We ran HSE06+D3 on monoclinic TeSO$_{4}$ [C2/c, monoclinic] (8 GPa) (remark: doubtful) and found that its mean electron effective mass is 1.01 electron masses.

Experiment gives Bi2S3 (Pnma) an electron mass of 0.76 m_e (polycrystal, 3.4e+19 carriers per cm³, 295 K). When bismuthinite (Bi$_{2}$S$_{3}$) (-3% uniaxial deformation along [001]) is calculated with rev-vdW-DF2, the mean electron effective mass is 0.55 electron masses.

We ran LDA on trigonal BaB$_{2}$O$_{3}$F$_{2}$ [P31m, trigonal] (keeping the PbB$_{2}$O$_{3}$F$_{2}$ lattice) and found that its mean electron effective mass is 1.52 electron masses.

We ran PBEsol on tetragonal Be$_{8}$CoIrAl$_{2}$ [P$\bar{4}$m2, tetragonal] (6 GPa) (remark: doubtful) and found that its mean electron effective mass is 0.37 electron masses.

When Ba2MnB2O6 [C2/m] (spins ferromagnetic) is calculated with HSE06, the mean electron effective mass is 0.44 electron masses.

When orthorhombic PbMg$_{2}$Se$_{2}$Te [Immm, orthorhombic] (+0.75% uniaxial deformation along [001]) is calculated with mTASK, the mean electron effective mass is 0.15 electron masses.

When triclinic C$_{18}$H$_{24}$N$_{2}$O$_{4}$ [P$\bar{1}$, triclinic] (1 GPa) is calculated with LDA (remark: doubtful), the mean electron effective mass is 1.12 electron masses.

We ran SCAN on tetragonal Sn$_{2}$ZrPbO$_{6}$ [P4mm, tetragonal] (2.5 GPa) and found that its mean electron effective mass is 0.34 electron masses.